Task: estimate the GW (G0W0@PBE) result for InN₂Sc (P3m1).
Answer: calculated band gap 2.31 eV

Q: What does revPBE give for AuNiPdSn (P3m1) (-3% biaxial strain in the (11-20) plane)?
A: The calculated band gap is 0.00 eV.

Experimentally, O2Zr (cubic fluorite, Fm-3m) at ambient pressure has a band gap of 5.8 eV (indirect).
Q: What does HSE06@PBE give for cubic O₂Zr (Fm3̄m) (under an applied pressure of 2 GPa)?
A: The calculated band gap is 5.36 eV.

Task: estimate the rev-vdW-DF2 result for AsLiO₂ (P4mm) (cell parameters taken from LiSbO₂).
Answer: calculated band gap 1.09 eV

Task: estimate the r2SCAN+D3(BJ) result for AlAsGaSb (R3m).
Answer: calculated band gap 0.00 eV

Q: What does DFT-LDA give for NiHg4 (Im-3m) (at 6 GPa)?
A: The calculated band gap is 0.00 eV.

Task: estimate the PBE0 result for Hf₂KLaO₆ (Amm2) (under an applied pressure of 4 GPa).
Answer: calculated band gap 5.83 eV

Task: estimate the r2SCAN+D3(BJ) result for Cl₆CuGaK₂ (Fm3̄m).
Answer: calculated band gap 0.00 eV

Task: estimate the DFT (PBEsol) result for Cr₃MnSi₄ (R3).
Answer: calculated band gap 0.00 eV

Task: estimate the DFT (PBE) result for Ba₂Ge₃ (Imm2).
Answer: calculated band gap 0.00 eV

Experiment gives LaSb (NaCl type, Fm-3m) at ambient pressure a band gap of 0 eV (a metal, no gap).
Task: estimate the DFT (PBE) result for B1 LaSb (under an applied pressure of 2 GPa).
Answer: calculated band gap 0.00 eV

Q: What does DFT (PBEsol) give for LaMg₂O₆Ta (R3̄) ((0001) plane strained biaxially by -2%)?
A: The calculated band gap is 4.27 eV.

In experiments on MoTe2 (P21/m), the band gap is 0.01 eV (film, 1 layer, Arrhenius fit of resistance near charge neutrality).
Task: estimate the PBE+D3(BJ) result for MoTe₂ (P2₁/m) ((001) plane strained biaxially by +4.5%).
Answer: calculated band gap 0.00 eV

Task: estimate the revTPSS result for Ru3Ir (Pmm2) (+1.5% biaxial strain in the (001) plane).
Answer: calculated band gap 0.00 eV

Task: estimate the HSE06@PBE result for AsCl₄N₂P (Cm) (+4.5% strain along [010], no Poisson relaxation).
Answer: calculated band gap 4.34 eV

Experimentally, Mo5Si3 (I4/mcm) has a band gap of 0 eV (metallic, no gap).
Task: estimate the AM05 result for tetragonal Mo₅Si₃ (I4/mcm).
Answer: calculated band gap 0.00 eV